Simulation summary

GGA-PBEsol run on GeSi9 (Imm2) finished: lattice constant a = 3.863 Å, lattice constant b = 19.28 Å, lattice constant c = 5.450 Å, density = 2.662 g/cm³, mean distance to the nearest neighbour = 2.355 Å, shortest distance from Ge to its first shell of neighbours = 2.386 Å
r²SCAN run on tetragonal Cu2S finished: lattice constant a = 4.060 Å, lattice constant c = 10.60 Å, density = 6.053 g/cm³, mean distance to the nearest neighbour = 2.273 Å, shortest distance from Cu to its first shell of neighbours = 2.273 Å, longest distance from Cu to its first shell of neighbours = 2.734 Å; vs experiment: a = 3.996, c = 11.287 Å (diffraction), density = 5.93 g/cm³ (tetragonal, quenched high-pressure form, specific gravity)
GGA-PBEsol run on KLaTi2O6 (Amm2) finished: lattice constant a = 7.797 Å, lattice constant b = 5.494 Å, lattice constant c = 5.495 Å, density = 5.216 g/cm³, mean distance to the nearest neighbour = 2.076 Å
GGA-PBE run on Al3PAsSb (P3m1), at 2 GPa finished: lattice constant a = 4.072 Å, lattice constant c = 10.02 Å, density = 3.563 g/cm³, mean distance to the nearest neighbour = 2.447 Å, shortest distance from P to its first shell of neighbours = 2.371 Å, longest distance from P to its first shell of neighbours = 2.449 Å
GGA-PBEsol run on rhombohedral YOF (R-3m), -1.2% biaxial strain in the (0001) plane finished: lattice constant a = 3.716 Å, lattice constant c = 18.96 Å, density = 5.444 g/cm³, mean distance to the nearest neighbour = 2.277 Å, shortest distance from F to its first shell of neighbours = 2.392 Å, longest distance from F to its first shell of neighbours = 2.694 Å; vs experiment: unstrained YOF (rhombohedral, R-3m): a = 3.797, c = 18.89 Å (powder, hexagonal axes, X-ray diffraction), density = 5.23 g/cm³ (powder, X-ray density, X-ray diffraction)
GGA-PBE run on GeSi5N8 (Pm), under biaxial strain of -1.6% in the (001) plane finished: lattice constant a = 7.598 Å, lattice constant b = 2.909 Å, lattice constant c = 7.779 Å, density = 3.596 g/cm³, mean distance to the nearest neighbour = 1.740 Å, shortest distance from N to its first shell of neighbours = 1.724 Å
GGA-PBEsol run on AuNiSe2 (Amm2) finished: lattice constant a = 17.12 Å, lattice constant b = 3.907 Å, lattice constant c = 7.422 Å, density = 8.300 g/cm³, mean distance to the nearest neighbour = 2.387 Å, shortest distance from Se to its first shell of neighbours = 2.305 Å
GGA-PBEsol run on In3AlAs4 (Pmm2) finished: lattice constant a = 4.233 Å, lattice constant b = 8.470 Å, lattice constant c = 5.967 Å, density = 5.209 g/cm³, mean distance to the nearest neighbour = 2.546 Å
GGA-PBE run on Ba3HfTi2O9 (P4mm), under uniaxial strain of -2% in the [001] direction finished: lattice constant a = 4.108 Å, lattice constant c = 12.08 Å, density = 6.761 g/cm³, mean distance to the nearest neighbour = 2.176 Å, shortest distance from Hf to its first shell of neighbours = 2.054 Å, longest distance from Hf to its first shell of neighbours = 2.126 Å
r²SCAN run on IrSb3 (Im-3) finished: lattice constant a = 9.327 Å, density = 9.127 g/cm³, mean distance to the nearest neighbour = 2.635 Å, shortest distance from Ir to its first shell of neighbours = 2.635 Å, longest distance from Ir to its first shell of neighbours = 2.635 Å; vs experiment: a = 9.251 Å (skutterudite), density = 9.35 g/cm³ (skutterudite)
GGA-PBEsol run on Zn2GeSiN4 (Pc), under uniaxial strain of +1.2% in the [001] direction finished: lattice constant a = 5.101 Å, lattice constant b = 6.304 Å, lattice constant c = 5.402 Å, density = 5.497 g/cm³, mean distance to the nearest neighbour = 1.847 Å, shortest distance from Si to its first shell of neighbours = 1.754 Å
GGA-PBE run on HfSe2 (P42/nmc), under 1.5 GPa pressure finished: lattice constant a = 4.586 Å, lattice constant c = 6.701 Å, density = 7.929 g/cm³, mean distance to the nearest neighbour = 2.664 Å, shortest distance from Hf to its first shell of neighbours = 2.664 Å, longest distance from Hf to its first shell of neighbours = 2.664 Å; vs experiment: HfSe2 (P-3m1) at ambient pressure: density = 7.46 g/cm³
r²SCAN run on Ta3Si (P42/n), under uniaxial strain of +1.6% in the [001] direction finished: lattice constant a = 10.12 Å, lattice constant c = 5.275 Å, density = 14.03 g/cm³, mean distance to the nearest neighbour = 2.580 Å, shortest distance from Ta to its first shell of neighbours = 2.573 Å, longest distance from Ta to its first shell of neighbours = 3.253 Å; vs experiment: unstrained Ta3Si (PTi3 type, P42/n): density = 14.11 g/cm³; unstrained Ta3Si (Ti3P type, P42/n): a = 10.19, c = 5.17 Å
r²SCAN run on Mg2SnSiO6 (Cm) (remark: doubtful) finished: lattice constant a = 13.35 Å
GGA-PBEsol run on CaMnO3 (Pm-3m), under 2.5 GPa pressure finished: lattice constant a = 3.693 Å, density = 4.715 g/cm³, mean distance to the nearest neighbour = 1.999 Å
r²SCAN run on InAl3As4 (P2/m), under 7.5 GPa pressure finished: lattice constant a = 6.038 Å, lattice constant b = 3.699 Å, lattice constant c = 6.471 Å, density = 5.693 g/cm³, mean distance to the nearest neighbour = 2.565 Å, shortest distance from As to its first shell of neighbours = 2.506 Å
r²SCAN run on RuRh (C2) finished: lattice constant a = 8.125 Å, lattice constant b = 4.690 Å, lattice constant c = 5.071 Å, density = 12.41 g/cm³, mean distance to the nearest neighbour = 2.648 Å, β of the conventional cell = 122.1 °
GGA-PBE run on MoCo (R-3m), under biaxial strain of +0.75% in the (0001) plane finished: lattice constant a = 2.694 Å, lattice constant c = 12.93 Å, density = 9.496 g/cm³, mean distance to the nearest neighbour = 2.658 Å, shortest distance from Mo to its first shell of neighbours = 2.658 Å, longest distance from Mo to its first shell of neighbours = 2.694 Å
rev-vdW-DF2 run on ScGe2SbTe5 (P3m1), under biaxial strain of -1% in the (0001) plane finished: lattice constant a = 4.173 Å, lattice constant c = 17.19 Å, density = 6.087 g/cm³, mean distance to the nearest neighbour = 2.922 Å, shortest distance from Sb to its first shell of neighbours = 2.966 Å, longest distance from Sb to its first shell of neighbours = 3.256 Å
PBE+D3(BJ) run on AuSbAsCl (P3m1), at 2 GPa finished: lattice constant a = 3.665 Å, lattice constant c = 22.54 Å, density = 8.150 g/cm³, mean distance to the nearest neighbour = 2.728 Å, shortest distance from As to its first shell of neighbours = 2.601 Å, longest distance from As to its first shell of neighbours = 2.821 Å
GGA-PBEsol run on LaTaO4 (P-4m2), under 4 GPa pressure finished: lattice constant a = 3.583 Å, lattice constant c = 5.622 Å, density = 8.829 g/cm³, mean distance to the nearest neighbour = 2.154 Å, mean distance from the La site to its 8 nearest neighbours = 2.429 Å
PBE+D3(BJ) run on beta-GaSe, under biaxial strain of +1.2% in the (0001) plane finished: lattice constant a = 3.823 Å, lattice constant c = 15.85 Å, density = 4.923 g/cm³, mean distance to the nearest neighbour = 2.474 Å, shortest distance from Ga to its first shell of neighbours = 2.453 Å, longest distance from Ga to its first shell of neighbours = 2.495 Å; vs experiment: unstrained GaSe (hexagonal, P63/mmc): a = 3.755, c = 15.94 Å, density = 5.03 g/cm³
GGA-PBEsol run on Co3Ni2Si10 (Immm), under biaxial strain of +1.5% in the (001) plane finished: lattice constant a = 3.820 Å, lattice constant b = 5.413 Å, lattice constant c = 18.62 Å, density = 4.960 g/cm³, mean distance to the nearest neighbour = 2.303 Å, shortest distance from Co to its first shell of neighbours = 2.293 Å
r²SCAN run on tetragonal Mo2B (I4/mcm), under biaxial strain of +1% in the (001) plane finished: lattice constant a = 5.601 Å, lattice constant c = 4.715 Å, density = 9.103 g/cm³, mean distance to the nearest neighbour = 2.380 Å, shortest distance from Mo to its first shell of neighbours = 2.391 Å, longest distance from Mo to its first shell of neighbours = 3.027 Å; vs experiment: unstrained Mo2B (CuAl2 type, I4/mcm): a = 5.543, c = 4.735 Å; unstrained Mo2B (I4/mcm): density = 9.1 g/cm³
GGA-PBEsol run on Rb2GeS3 (C2/m), under biaxial strain of +3% in the (001) plane finished: lattice constant a = 13.84 Å, lattice constant b = 7.036 Å, lattice constant c = 9.637 Å, density = 3.002 g/cm³, mean distance to the nearest neighbour = 2.574 Å, shortest distance from Ge to its first shell of neighbours = 2.173 Å
GGA-PBE run on argutite (GeO2), under uniaxial strain of +0.75% in the [110] direction finished: lattice constant a = 4.506 Å, lattice constant c = 2.900 Å, density = 5.901 g/cm³, mean distance to the nearest neighbour = 1.900 Å, shortest distance from Ge to its first shell of neighbours = 1.897 Å, longest distance from Ge to its first shell of neighbours = 1.965 Å; vs experiment: unstrained GeO2 (P42/mnm): a = 4.395, c = 2.86 Å (X-ray diffraction); unstrained GeO2 (α, tetragonal, P42/mnm): density = 6.239 g/cm³ (293 K)
GGA-PBEsol run on ScWAs2 (P-6m2), under 7.5 GPa pressure finished: lattice constant a = 3.612 Å, lattice constant c = 12.14 Å, density = 9.165 g/cm³, mean distance to the nearest neighbour = 2.549 Å, mean distance from the W site to its 6 nearest neighbours = 2.543 Å
PBE+D3(BJ) run on WVS4 (P-6m2) finished: lattice constant a = 3.149 Å, lattice constant c = 11.85 Å, density = 5.924 g/cm³, mean distance to the nearest neighbour = 2.376 Å, shortest distance from V to its first shell of neighbours = 2.347 Å, longest distance from V to its first shell of neighbours = 2.347 Å
GGA-PBE run on MgV2O4 (Imma) finished: lattice constant a = 5.875 Å, lattice constant b = 6.000 Å, lattice constant c = 8.523 Å, density = 4.204 g/cm³, mean distance to the nearest neighbour = 1.941 Å, shortest distance from V to its first shell of neighbours = 1.882 Å; vs experiment: MgV2O4 (magnesiocoulsonite, spinel, Fd-3m): density = 4.31 g/cm³ (natural mineral)
GGA-PBEsol run on WAl2B2 (Imm2) finished: lattice constant a = 3.184 Å, lattice constant b = 7.114 Å, lattice constant c = 5.482 Å, density = 6.940 g/cm³, mean distance to the nearest neighbour = 2.032 Å
GGA-PBEsol run on TiFeO3 (R3c), under 5 GPa pressure finished: lattice constant a = 5.002 Å, lattice constant c = 13.66 Å, density = 5.106 g/cm³, mean distance to the nearest neighbour = 1.912 Å, mean distance from the Fe site to its 6 nearest neighbours = 2.051 Å; vs experiment: TiFeO3 (R3c) at ambient pressure: a = 5.123, c = 13.76 Å (powder diffraction); TiFeO3 (wangdaodeite (LiNbO3 type), R3c) at ambient pressure: density = 4.9 g/cm³
PBE+U run on AgVO2 (P41212) finished: lattice constant a = 5.859 Å, lattice constant c = 7.195 Å